Simulation summary

Formula, Space group, Case, Method, Remark, Result, observed
wurtzite AlSb, -, -1% isotropic strain within the (11-20) plane, DFT (PBEsol), without LO-TO splitting, highest-frequency Γ mode without LO–TO splitting 325 cm⁻¹, unstrained AlSb (F-43m): highest zone-centre phonon 319 cm⁻¹ (infrared reststrahlen reflectivity)
IrCu3, "R-3m, #166", -, DFT (PBE), -, "near-Fermi-level density of states (DOS, window half-width ≈ 0.2 eV) 0.599 states/eV per atom; Fermi-surface average of vF 4.594 10⁵ m/s", -
TiRuO4, "P-421m, #113", -1% isotropic strain within the (100) plane, DFT (LDA), -, "near-Fermi-level density of states (DOS, window half-width ≈ 0.4 eV) 0.465 states/eV per atom; E(ε) − E(0) 1.110 meV per atom; mean biaxial stress (tension positive) -1.886 GPa", -
GeSn4, "R-3m, #166", -, MACE-MPA-0 (machine-learned potential), -, single-crystal elastic constant C44 9.50 GPa, -